Computed values

We ran PBE+D3(BJ) on demicheleite-(Cl) (BiSCl) [Pnma] and found that its formation energy is -0.8 eV per atom. Experiment gives it a formation enthalpy of -208 kJ/mol (give or take 0.023, at 298 K, from decomposition pressures).

We ran PET-OMat-S (machine-learned potential) on In4Al2P3As3 [Cm] and found that its formation energy is -0.3 eV per atom.

We ran PBE+D3(BJ) on a nanosheet of Hf2ZrS5Se [Cm] (1 monolayer) and found that its formation energy is -1.5 eV per atom.

When Co10AgPd3 [Pm] is calculated with DFT-LDA (remark: doubtful: it includes the strain energy of another functional's geometry), the formation energy is 0.2 eV per atom.